Simulation summary

Formula & Space group & Case & experiment & Theory & Result \\
\hline
Ti2MoPt & P4/mmm & - & - & GAM & heat of formation -0.47 eV atom⁻¹ \\
Ca$_{2}$CuAgCoO$_{2}$S$_{2}$ & I$\bar{4}$m2 & - & - & DFT-PBEsol & length of lattice vector a 3.788 Å; c 18.10 Å; calculated density 5.200 g/cm3; avg. NN distance r$_{NN}$ 2.310 Å \\
platinum palladium germanide (PtPdGe$_{2}$) & Pmn2$_{1}$ & +1.5% equibiaxial strain in (001) & - & hybrid DFT (HSE06) & atomic volume 16.4 Å³ per atom \\
hafnium chromium aluminum carbide (HfCr$_{3}$Al$_{2}$C$_{2}$) & P3m1 & - & - & hybrid DFT (HSE06) & atomic volume 12.0 Å³ per atom \\
C$_{6}$H$_{14}$O$_{5}$ & C2 & at a pressure of 1.5 GPa & - & rVV10 & effective mass of electrons 3.27 m0 \\
Hf$_{2}$MoPb intermetallic & P4/mmm & - & - & hybrid DFT (HSE06) & electronic density of states near the Fermi level (within about 0.2 eV) 0.305 states/eV per atom; average v$_{F}$ 5.839 10⁵ m/s \\
platinum monogermanide & P6$_{3}$/mmc & - & - & DFT (r2SCAN) & bulk elastic modulus 168 GPa \\
MnPtPd$_{2}$ intermetallic & P4/mmm & - & - & DFT-PBEsol & length of lattice vector a 3.847 Å; c 3.866 Å; calculated density 13.43 g/cm3; avg. NN distance r$_{NN}$ 2.721 Å \\
stannite Cu2ZnGeSe4 & I-42m & -1% biaxial strain in the (100) plane & unstrained Cu2ZnGeSe4 (I-42m): volume = 21.73 Å³/atom (diffraction) & DFT (LDA) & atomic volume 20.8 Å³ per atom \\
LaMn2Sn2 & I4/mmm & - & - & PBEsol+SOC & net magnetic moment μ 0.00 Bohr magnetons per atom \\
mercury magnesium sulfide (HgMg$_{4}$S$_{5}$) & I$\bar{4}$ & - & - & DFT-PBEsol & onset of the high-absorption region (α ≥ 10/μm) 3.206 eV; reflectivity at 589 nm 18.87 %; RI at 589 nm 2.536; optical constant k at λ = 589 nm 0.001; RI at 193 nm 2.071; optical constant k at λ = 193 nm 1.566 \\
Ca$_{6}$Pt$_{2}$Au intermetallic & P$\bar{3}$1m & - & - & DFT-PBEsol & atomic volume 31.4 Å³ per atom \\